First-principles data

- hexagonal LaCo4B (P6/mmm), substitutional Ni impurity at the Co site (Ni_Co) (6-fold site), 4.17% Ni: PBEsol lattice constant a 5.058 Å, lattice constant c 6.734 Å, mean distance from the doped site to its 6 nearest neighbours 2.442 Å, change in volume per atom -0.007 %
- rhombohedral Ti2V3W (R-3m): r²SCAN lattice constant a 5.110 Å, lattice constant c 12.21 Å, density 7.804 g/cm³, mean distance to the nearest neighbour 2.654 Å, mean distance from Ti to its 16 nearest neighbours 3.004 Å
- orthorhombic Ag2CdSiS4 (Pmn2_1), substitutional Na impurity at the Cd site (Na_Cd), 1 in 4: r²SCAN lattice constant a 7.689 Å, lattice constant b 7.025 Å, lattice constant c 6.618 Å, mean distance from the doped site to its 4 nearest neighbours 2.705 Å, change in volume per atom 0.441 %
- stannite CZTSe, substitutional Pt impurity at the Sn site (Pt_Sn), 1 in 4: r²SCAN lattice constant a 5.696 Å, lattice constant c 11.18 Å, mean distance from the doped site to its 4 nearest neighbours 2.443 Å, change in volume per atom -1.896 %
- tetragonal CaSnS2 (P4/nmm): HSE06 lattice constant a 4.074 Å, lattice constant c 11.62 Å, density 3.836 g/cm³, mean distance to the nearest neighbour 2.817 Å, shortest distance between two atoms 2.786 Å
- β-manganese tetraborate: r²SCAN lattice constant a 10.89 Å, lattice constant b 6.643 Å, lattice constant c 5.195 Å
- tetragonal V2CoNi2Si4 (I4mm): PBEsol lattice constant a 3.778 Å, lattice constant c 16.55 Å, density 5.491 g/cm³, mean distance to the nearest neighbour 2.307 Å, shortest distance between two atoms 2.275 Å
- AgCu7 (I4/mmm): r²SCAN lattice constant a 3.673 Å, lattice constant c 14.45 Å, density 9.414 g/cm³, mean distance to the nearest neighbour 2.532 Å, shortest distance between two atoms 2.511 Å
- LaY5Sb6 (C2/m): PBEsol lattice constant a 7.563 Å, lattice constant b 13.10 Å, lattice constant c 7.562 Å
- Y6Bi2Sb3Te (C2/m): r²SCAN lattice constant a 19.24 Å, lattice constant b 4.414 Å, lattice constant c 8.828 Å
- Fe2Co5Pt (R3m), Al substituting for Co (next to 6 Co and 6 Fe), 5% Al: PBEsol lattice constant a 2.557 Å, lattice constant c 48.65 Å, mean distance from the doped site to its 12 nearest neighbours 2.532 Å, change in volume per atom 0.360 %
- Hf3Si2 (P4/mbm): PBEsol lattice constant a 6.979 Å, lattice constant c 3.606 Å [measured: a = 6.988, c = 3.675 Å (X-ray diffraction)]
- hexagonal Rh3Pt (P6_3/mmc): r²SCAN lattice constant a 5.422 Å, lattice constant c 4.451 Å
- Ga3Al2NP4, (010) film, about 8 Å thick (on the ordered crystal's own axes): PBEsol lattice constant a 9.115 Å, lattice constant b 12.30 Å, mean distance to the nearest neighbour 2.152 Å, height between the outermost atoms 6.293 Å
- Cu3Ag (C2/m): r²SCAN lattice constant a 5.311 Å, lattice constant b 7.407 Å, lattice constant c 3.719 Å, density 9.551 g/cm³, mean distance to the nearest neighbour 2.622 Å, mean distance from Ag to its 12 nearest neighbours 2.638 Å
- monoclinic Hf10VSnSb4 (C2), substitutional Bi impurity at the Sb site (Bi_Sb), 1 in 8: r²SCAN lattice constant a 12.38 Å, lattice constant b 11.03 Å, lattice constant c 5.611 Å, mean distance from the doped site to its 10 nearest neighbours 3.097 Å, change in volume per atom 0.512 %
- NiCr2O4 (I41/amd), Pt substituting for Ni, 1 in 4: PBEsol (remark: doubtful) lattice constant a 5.871 Å, lattice constant c 8.282 Å, change in volume per atom 3.154 %
- Y3NiSn5 (P31m), Al substituting for Sn (9-fold site), 1 in 15: r²SCAN lattice constant a 7.674 Å, lattice constant c 4.242 Å, mean distance from the doped site to its 9 nearest neighbours 3.065 Å, change in volume per atom -1.581 %
- tetragonal Nb6WPd (I4/mmm): r²SCAN lattice constant a 4.607 Å, lattice constant c 13.08 Å
- tetragonal Zr3GeO8 (I-42m), substitutional Rh impurity at the Zr site (Rh_Zr) (8-fold site), 1 in 6: r²SCAN lattice constant a 5.011 Å, lattice constant c 10.56 Å, mean distance from the doped site to its 8 nearest neighbours 2.249 Å, change in volume per atom 0.421 %
- tetragonal Hg2ZnTe3 (I-4m2), substitutional P impurity at the Te site (P_Te) (next to 4 Hg), 1 in 15: r²SCAN lattice constant a 4.485 Å, lattice constant c 19.21 Å, mean distance from the doped site to its 4 nearest neighbours 2.469 Å, change in volume per atom -2.512 %
- CdAlBiTe (R3m): r²SCAN lattice constant a 4.548 Å, lattice constant c 22.49 Å
- monoclinic Hf3SnS8 (P2/m), substitutional vanadium impurity at the Hf site (site 1 of 2), 1 in 6: rVV10 lattice constant a 5.821 Å, lattice constant b 3.650 Å, lattice constant c 12.75 Å, mean distance from the doped site to its 6 nearest neighbours 2.456 Å, change in volume per atom -2.319 %
- tetragonal CrAg3S4 (I-42m): PBEsol lattice constant a 5.576 Å, lattice constant c 10.70 Å